* zinc telluride (ZnTe) in P6422, -2.4% [1-100] uniaxial strain: r2SCAN volume 25.6 Å³/atom [observed: unstrained ZnTe (F-43m): volume 28.22 Å³/atom (diffraction)]
* CdZnSSe in P-4m2: CAM-B3LYP calculated smallest direct gap 4.687 eV [observed: Cd0.5Zn0.5S0.5Se0.5 (wurtzite, P63mc): band gap 2.45 eV (film, 300 K, optical transmission)]
* ZrVAg in P4/nmm: MS2 density of states within about 0.2 eV of the Fermi level 0.855 states/eV per atom
* SrCa3Li2 in P4mm: HSE06 density of states within about 0.2 eV of the Fermi level 0.785 states/eV per atom